First-principles data

compound	symmetry	case	functional	remark	result	experimental value
PbNi2Pt	I-4m2	-	MACE-MPA-0 (machine-learned potential)	-	bulk modulus 143 GPa	-
LuH2Cl	R-3m	-	optPBE-vdW	-	elastic constant C13 8.52 GPa; elastic constant C33 45.19 GPa; elastic constant C44 9.13 GPa; Poisson's ratio (Hill average) 0.254	-
ordered AlTa0.5Nb0.5O4	Imm2	-	DFT (PBEsol)	-	static dielectric constant 48.5	-
epsilon-Ti2N	P4_2/mnm	-	DFT (PBEsol)	-	volume 12.0 Å³/atom	volume = 12.37 Å³/atom (diffraction)
Mg2GeO4	I-42m	-	DFT (PBEsol)	doubtful	hole mass (harmonic mean over directions) 4.551 m_e	-
NaAlSi	P-6m2	-	WC	-	volume 23.7 Å³/atom	NaAlSi (P4/nmm): volume = 21.03 Å³/atom (diffraction)
In2NP	P3m1	(0001) in-plane biaxial strain of -0.75%	SevenNet-0+D3(BJ) (machine-learned potential)	without LO-TO splitting	highest zone-center phonon frequency 476 cm-1	-
ordered PtAl0.25Ga0.75Ge	P-43m	+1% [001] uniaxial strain	CHGNet 0.3.0 (machine-learned potential)	-	energy relative to the unstrained cell -0.022 meV/atom; uniaxial stress, positive in tension -0.134 GPa	-
ordered Ga0.5Al0.5O	R-3m	+1.2% [1-100] uniaxial strain	PET-MAD-S 1.6 (machine-learned potential)	-	lowest optical phonon at the zone centre (negative if imaginary) 142.4 cm⁻¹	-
ordered Mg0.75Cd0.25S	R-3m	-	PBEsol+D3(BJ)	-	computed band gap 1.84 eV	-
Al5PBi2Sb2	R3m	-	PET-OMat-S (machine-learned potential)	without LO-TO splitting	highest zone-center phonon frequency 404 cm-1	-
In4Cu3	Cmmm	-	PET-OMAD-S (machine-learned potential)	without LO-TO splitting	highest zone-center phonon frequency 174 cm-1	-